Computed values

With DFT-r2SCAN, we obtain for LiGaS2 in I-42d a hole effective mass (harmonic mean over directions) of 0.624 m_0 and an ω_max(Γ) of the simulation cell of 379.5 cm-1.

With DFT-PBEsol, we obtain for Al5 Ga1 N6 in P31m a hole effective mass (harmonic mean over directions) of 0.678 m_0, a GH of 116.8 GPa, a Hill Young's modulus EH of 292.9 GPa, an elastic stiffness c11 of 371.8 GPa and an elastic stiffness c12 of 134.6 GPa.

Calculations on Ag1 As2 Ba2 Li1 in P-6m2 with DFT (LDA) yield a hole effective mass (harmonic mean over directions) of 0.086 m_0.

With DFT (LDA), we obtain for H6 La1 Na1 Ru1 in F-43m a hole effective mass (harmonic mean over directions) of 2.855 m_0.

With r2SCAN+rVV10, we obtain for Ga2 In2 P3 Sb1 in Cmm2 a hole effective mass (harmonic mean over directions) of 0.126 m_0.

With DFT-r2SCAN, we obtain for Li3 Na1 Se4 Zr1 in P-43m a hole effective mass (harmonic mean over directions) of 1.707 m_0.

With DFT (LDA), we obtain for Au2 Ge1 S3 in Cmc21 a hole effective mass (harmonic mean over directions) of 0.676 m_0.

With DFT (LDA), we obtain for 2H delafossite CuAlO2 (remark: doubtful) a hole effective mass (harmonic mean over directions) of 4.826 m_0. As measured, CuAlO2 (delafossite 3R, R-3m) has a hole mass of 0.6 m_e (single crystal, in the basal plane, 300 K, ARPES).

With optB88-vdW, we obtain for Pb2 Se1 Sn3 Te4 in C2/m (remark: doubtful: the gap is so narrow that the bands may be inverted) a hole effective mass (harmonic mean over directions) of 0.068 m_0.

Calculations on CuBS2 in P21 with DFT-PBEsol yield a hole effective mass (harmonic mean over directions) of 1.400 m_0, a GH of 39.71 GPa, a Hill Young's modulus EH of 100.8 GPa, a Poisson's ratio νH in the Hill approximation of 0.270 and an isotropic aggregate VP of 5.761 km/s.

With rVV10, we obtain for Br1 H1 I1 Sc1 in R3m a hole effective mass (harmonic mean over directions) of 0.857 m_0, a GH of 17.09 GPa, a Hill Young's modulus EH of 43.74 GPa, an elastic stiffness c11 of 96.92 GPa and an elastic stiffness c12 of 30.95 GPa.

Calculations on Al1 In1 S3 Se3 Zn3 in P1 with DFT-PBEsol yield a hole effective mass (harmonic mean over directions) of 0.640 m_0, a GH of 23.60 GPa, a Hill Young's modulus EH of 60.33 GPa, an ω_max(Γ) of the simulation cell of 426.4 cm-1, a mixing enthalpy with respect to R3 Zn3InAlSe6 and R3 Zn3InAlS6 of 2.829 meV atom⁻¹ and a Poisson's ratio νH in the Hill approximation of 0.278.

With MGGAC, we obtain for Cd1 Mg1 Se2 Te2 Zn2 in C2 a hole effective mass (harmonic mean over directions) of 0.413 m_0.

With DFT-r2SCAN, we obtain for Ba1 Bi2 Ca2 in P-3m1 a hole effective mass (harmonic mean over directions) of 0.415 m_0.

Calculations on Na1 Rh1 Se2 in R-3m with TM yield a hole effective mass (harmonic mean over directions) of 1.654 m_0.

Calculations on MgCdZnTe3 in Imm2 with rev-vdW-DF2 yield a hole effective mass (harmonic mean over directions) of 0.253 m_0.

Calculations on Ca1 Cl6 Cs1 La1 in P312 with DFT-PBEsol (remark: doubtful) yield a hole effective mass (harmonic mean over directions) of 1.861 m_0.

Calculations on Ag2 Be1 Se4 Sn1 in I-4 with DFT-r2SCAN yield a hole effective mass (harmonic mean over directions) of 0.347 m_0.

With mBEEF, we obtain for SrHfF6 in Fm-3m (remark: doubtful) a hole effective mass (harmonic mean over directions) of 6.476 m_0.

With N12, we obtain for Cd1 Mg1 Te4 Zn2 in R3m a hole effective mass (harmonic mean over directions) of 0.255 m_0.

Calculations on Hg1 S2 Te2 Zn3 in Cm with DFT-r2SCAN (remark: doubtful) yield a hole effective mass (harmonic mean over directions) of 0.475 m_0.

Calculations on Hg1 Mg2 Se4 Zn1 in P3m1 with DFT-PBEsol yield a hole effective mass (harmonic mean over directions) of 0.226 m_0, a GH of 16.35 GPa, a Hill Young's modulus EH of 44.35 GPa, an elastic stiffness c11 of 73.82 GPa and an elastic stiffness c12 of 41.60 GPa.

With EV93, we obtain for Ge1 Mg1 N2 in R-3m a hole effective mass (harmonic mean over directions) of 0.711 m_0.

With DFT-r2SCAN, we obtain for As2 Ga6 P3 Sb1 in Pmm2 a hole effective mass (harmonic mean over directions) of 0.175 m_0.

With DFT-r2SCAN, we obtain for Al2 In1 N5 Sc2 in C2/m a hole effective mass (harmonic mean over directions) of 0.609 m_0.

Calculations on Cs2CdSnBr6 in Fm-3m with DFT-PBEsol yield a hole effective mass (harmonic mean over directions) of 0.475 m_0, a GH of 10.58 GPa, a Hill Young's modulus EH of 27.95 GPa, an elastic stiffness c11 of 50.43 GPa and an elastic stiffness c12 of 13.94 GPa.

With DFT-PBEsol, we obtain for Hg1 I6 Pd1 Tl2 in C2/m a hole effective mass (harmonic mean over directions) of 0.704 m_0, a GH of 5.47 GPa, a Hill Young's modulus EH of 14.46 GPa, a Poisson's ratio νH in the Hill approximation of 0.322 and an isotropic aggregate VP of 1.772 km/s.

With r2SCAN+D3(BJ)-ATM, we obtain for Cl1 I2 Rh1 in C2/m (remark: doubtful) a hole effective mass (harmonic mean over directions) of 1.623 m_0.

Calculations on Sc2In2YN5 in R-3m with HLE17 yield a hole effective mass (harmonic mean over directions) of 0.515 m_0.

With WC, we obtain for Cl4 Cs1 F2 K1 Mn1 in I-4m2 (remark: doubtful) a hole effective mass (harmonic mean over directions) of 1.406 m_0.

Calculations on InBPSb in R3m with DFT-r2SCAN yield a hole effective mass (harmonic mean over directions) of 0.159 m_0.

With DFT-PBEsol, we obtain for Sr3SnO4 in Amm2 a hole effective mass (harmonic mean over directions) of 0.617 m_0.